Computed values

C6HBr2N3O6 (space group #5), at 1.5 GPa by HSE06+D3(BJ) → volume 13.0 Å³/atom; vs experiment: C6HBr2N3O6 (C2) at ambient pressure: volume = 14.61 Å³/atom (296 K, diffraction)
A15 V3Si by vdW-DF2 → volume 13.6 Å³/atom; vs experiment: volume = 13.24 Å³/atom (diffraction)
ordered Mo0.25W0.75S1.75Te0.25 (space group #156) by rVV10 → volume 19.5 Å³/atom
SiC (space group #156), under biaxial strain of -1% in the (11-20) plane by GFN1-xTB (tight binding) → volume 11.1 Å³/atom; vs experiment: unstrained SiC (R3m): volume = 10.35 Å³/atom (diffraction)
ScMnGe (space group #139) by HISS → volume 18.8 Å³/atom
BaMg2AgSi (space group #107), under biaxial strain of +2% in the (001) plane by PET-OMAD-S (machine-learned potential) → volume 25.0 Å³/atom
NbAl3 (space group #25) by PBEsol → volume 16.2 Å³/atom
La2Pt5Si2 (space group #123) by PBEsol → volume 18.1 Å³/atom
Ba3La6Fe2Co (space group P-31m) by r²SCAN → volume 36.3 Å³/atom
Co4Al3Ge (space group #47), -1% axial strain in the [001] direction by PET-OMat-S (machine-learned potential) → volume 11.7 Å³/atom
BaVAsO6 (space group #149) by PET-MAD-S 1.6 (machine-learned potential) → volume 13.7 Å³/atom
AuAlSiSe4 (space group #82) by AM05 → volume 23.8 Å³/atom
UAu2 (space group #65), under biaxial strain of +1% in the (001) plane by PBEsol → volume 19.7 Å³/atom; vs experiment: unstrained UAu2 (P-3m1): volume = 20.30 Å³/atom (diffraction)
KNaPH (space group #156), +3% axial strain in the [11-20] direction by PBEsol → volume 22.6 Å³/atom
TeAsI (space group #11) by HSE06+D3 → volume 33.2 Å³/atom
Sc3Co2Ag3 (space group P-62m) by r²SCAN → volume 17.0 Å³/atom
La2Al2Pb3Ge (space group P3m1), -0.8% uniaxial strain along [11-20] by HSE06 → volume 28.3 Å³/atom
Ag3CuSe2 (space group #166) by r²SCAN → volume 27.9 Å³/atom
GdMn2Si2 (space group I4/mmm) by SevenNet-l3i5 (machine-learned potential) → volume 15.9 Å³/atom
ordered In0.2Al0.8P0.8As0.2 (space group #82) by rSCAN → volume 21.8 Å³/atom
VCu7Ge2 (space group #139) by PBEsol → volume 13.7 Å³/atom
IrCuAl2 (space group #67), -1.6% axial strain in the [010] direction by PBEsol → volume 13.1 Å³/atom
Y3TiO (space group #221) by LAK → volume 23.5 Å³/atom
Hf3IrAu2Al3 (space group P-62m), at 8 GPa by r²SCAN → volume 16.9 Å³/atom